Ca2PdNiZn (No. 44), at 20 gigapascals by PBEsol → atomic volume 16.1 Å^3/atom
Cl (Cmce) by optB86b-vdW → atomic volume 25.2 Å^3/atom; vs experiment: volume 27.53 Å³/atom (22 K, diffraction)
ZrPd2Au (No. 139) by MACE-MPA-0 (machine-learned potential) → atomic volume 17.0 Å^3/atom
CuNb2S5O (No. 1), +1.5% strain applied along the [010] axis by PBEsol → atomic volume 20.7 Å^3/atom
ZrTa2C (No. 65), under biaxial strain of -1% in the (001) plane by PBEsol → atomic volume 15.6 Å^3/atom
Sc4Se3SCl4 (Fmm2), +2% biaxial strain in the (001) plane by SevenNet-l3i5+D3(BJ) (machine-learned potential) → atomic volume 24.4 Å^3/atom
Tl2PbCl6 (P-3m1) by HSE06 → atomic volume 32.9 Å^3/atom
Ba2Ca3Bi2O2 (No. 115) by WC → atomic volume 28.0 Å^3/atom
GaTaO4 (Cmmm), +2% uniaxial strain along [010] by PBEsol → atomic volume 11.0 Å^3/atom
C16 FeZr2 by HSE06 → atomic volume 18.5 Å^3/atom; vs experiment: volume 19.01 Å³/atom (diffraction)
Ti2Pd2LiAg (No. 38) by PBEsol → atomic volume 15.2 Å^3/atom
TiRhAg2 (No. 139), at 4.5 gigapascals by rev-vdW-DF2 → atomic volume 15.5 Å^3/atom
IrRh2Al4 (No. 65) by PET-OMat-S (machine-learned potential) → atomic volume 15.1 Å^3/atom
Sn3Si5Ge8 (R3m) by r2SCAN → atomic volume 24.0 Å^3/atom
WCl6 (tungsten hexachloride) (No. 148), at 8 gigapascals by LDA → atomic volume 18.6 Å^3/atom; vs experiment: WCl6 (R-3) at ambient pressure: volume 25.50 Å³/atom (diffraction)
delafossite YCuO2 (R-3m), +1% biaxial strain in the (11-20) plane by MACE-MPA-0 (machine-learned potential) → atomic volume 16.1 Å^3/atom
HfZrPt4Ni2 (No. 139) by r2SCAN → atomic volume 15.1 Å^3/atom
PtIn4 (No. 221) by PBEsol → atomic volume 27.2 Å^3/atom
Cd3HgSTe3 (P3m1) by PBEsol → atomic volume 31.8 Å^3/atom
ZrNb2Al (P4/mmm) by PET-OMAD-S (machine-learned potential) → atomic volume 18.3 Å^3/atom
Sr2Bi2O2Te3 (No. 12) by MS0 → atomic volume 28.5 Å^3/atom
Al2In2PAsSb2 (Fmm2), +2% uniaxial strain along [100] by PBEsol → atomic volume 27.9 Å^3/atom
WRuAl2 (No. 139) by LDA → atomic volume 14.2 Å^3/atom
PbCO2Cl (No. 12), under biaxial strain of -1% in the (010) plane by r2SCAN → atomic volume 16.3 Å^3/atom